Calculated properties

* InGaAlAs3 (P3m1, No. 156), Zn(Al) center (site 2 of 2), 25% Zn doping: PBEsol calculated energy separation between the highest filled and lowest empty states 0.000 eV
* LaSiGeTaO8 (I-4m2): r²SCAN+D3(BJ)-ATM transverse acoustic velocity v_T in polycrystalline form 3.523 km s⁻¹, θ_D^el 511.8 K
* pyrochlore lanthanum dititanate: PBEsol unit-cell edge length a 10.37 Å
* MgAlInTiN4 (P3m1, No. 156): PET-OMAD-S (machine-learned potential) ΔE_f -0.8 eV/atom
* (001) fcc cobalt surface, t_film = 8.7 Å: vdW-DF-cx work function Φ 4.5 eV [experiment: Co (fcc, Fm-3m): work function = 5 eV]
* indium monosulfide, 2D form: PBE+D3(BJ) VBM depth below vacuum 6.4 eV
* (11-20) alumina surface (R3m, No. 160), t_film = 9.0 Å: HSE06 EA 2.7 eV [experiment: Al2O3 (phase not stated): electron affinity = 1 eV]
* iron diantimonide, (010) surface slab, approximately 13 Å thick, with P on the outermost Sb sites: LDA work function Φ 4.8 eV
* Bi3SbSe2STe3 (Cm, No. 8): PBE+D3(BJ) mean interatomic distance between sulfur and its 3 nearest neighbouring atoms 2.741 Å, mean interatomic distance between selenium and its 3 nearest neighbouring atoms 2.873 Å
* (110) zinc telluride surface, t_film = 8.6 Å: LDA+U VBM depth below vacuum 5.5 eV [experiment: ionisation energy = 5.76 eV ((110) face)]
* (10-10) TiNbRu4Al2 surface (R-3m, No. 166), t_film = 3.7 Å: r2SCAN mean density of states in a window of roughly ±0.2 eV centred on E_F 0.810 states/eV per atom
* NiCuAl (P3m1, No. 156), Cd(Cu) center, 11.1% Cd doping: LDA mean density of states in a window of roughly ±0.4 eV centred on E_F 0.548 states/eV per atom